Simulation summary

A 2D sheet of ordered AgBr0.5I0.5 (space group P6_3mc, No. 186) (2 layers) was studied in r2SCAN+D3(BJ), where its mean nearest-neighbor separation equals 2.774 Å, its thickness d from the bottommost to the topmost atom equals 11.16 Å and its average interlayer spacing equals 7.101 Å.

A neutral O vacancy (site 7 of 8) in CaV4O8 (space group P1) (26-atom cell, from the pure elements) was studied in DFT-r2SCAN (remark: doubtful: the cells may differ in a second way, such as a distortion that only some of them made, so their differences needn't come from the stated change), where its formation enthalpy equals 4.5 eV.

Experimentally, TaTe4 (P4/mcc) has a band gap of 0 eV (metallic, no gap). TaTe4 (space group P4/mcc, No. 124) was studied in DFT-HSE06, where its calculated E_gap equals 0.0 eV.

Zn substituting for Cu in Hf3Cu (space group P4/mmm) (1 in 8) was studied in DFT-PBEsol, where its DOS within ~0.4 eV of E_F equals 0.888 states/eV per atom.

SrMgRh4 (space group F-43m, No. 216) was studied in PET-OMat-S (machine-learned potential), where its formation energy equals -0.2 eV atom⁻¹.

Within r2SCAN+rVV10+SOC, a Ca2Pd2Bi(1 0 0) slab (space group P4/mbm, No. 127) (11.6 Å film) is found to have a surface energy σ of 1.0 J m⁻².

Within HSEsol, a (010) film of Au4CuGa (about 11 Å thick ({001} on the underlying tetragonal axes), with Pd for the outermost Au) (remark: doubtful) is found to have an electron work function of 5.0 eV.

Cl substituting for Br in a sheet of ZrS2Br2 (25% Cl) was studied in TASK (remark: doubtful: the result may have an error that comes from the set-up or the analysis), where its valence band maximum below the vacuum level equals 6.5 eV.